When Y2O3 (Ia-3) is measured, the longitudinal speed of sound is 6.876 km/s (polycrystal, 99.99% dense, ultrasonic pulse-echo), the transverse speed of sound is 3.67 km/s (polycrystal, 99.99% dense, ultrasonic pulse-echo) and the Debye temperature is 460 K (bixbyite).
Q: What does optB86b-vdW give for cubic yttrium(III) oxide in Ia-3?
A: The longitudinal speed of sound is 6.79 km/s, the transverse speed of sound is 3.59 km/s and the Debye temperature is 485 K.

Experimentally, AgBr (Fm-3m) has a static permittivity of 12.1.
Task: estimate the B3LYP result for rock-salt silver monobromide.
Answer: static dielectric constant 22.4

In experiments on V6O13 (C2/m), the formation enthalpy is -4420 kJ/mol, or -2.41 eV/atom (298 K).
Q: What does vdW-DF-cx give for V6O13 in C2/m?
A: The formation energy is -2.45 eV/atom.

Measurements on TiSi2 (Fddd) find a shear modulus of 115 GPa, a Young's modulus of 255.6 GPa (orthorhombic) and a Poisson's ratio of 0.24.
Task: estimate the BEEF-vdW result for C54 titanium disilicide in Fddd.
Answer: isotropic shear modulus 115 GPa, isotropic Young's modulus 274 GPa, isotropic Poisson's ratio 0.189, elastic constant C11 323 GPa, elastic constant C12 29.0 GPa and elastic constant C13 83.3 GPa

In experiments on SrCrO4 (P21/c), the volume is 14.26 Å³/atom (diffraction).
Q: What does HSE06+D3 give for monazite-type strontium chromate(VI)?
A: The volume is 14.0 Å³/atom.

Task: estimate the DFT-PBEsol result for dinickel phosphide in P-62m.
Answer: spin moment of Ni 0.00 μB

As measured, GdB6 (Pm-3m) has a C44 of 42 GPa (single crystal, 200 K, ultrasonic).
Task: estimate the r2SCAN+D4 result for gadolinium hexaboride in Pm-3m.
Answer: elastic constant C33 498 GPa, elastic constant C44 56.2 GPa and elastic constant C66 56.2 GPa

Q: What does DD-r2SCANH give for rock-salt LaP in Fm-3m (on the r2SCAN structure) (remark: without spin–orbit coupling, which may invert its bands)?
A: The computed band gap is 0.26 eV.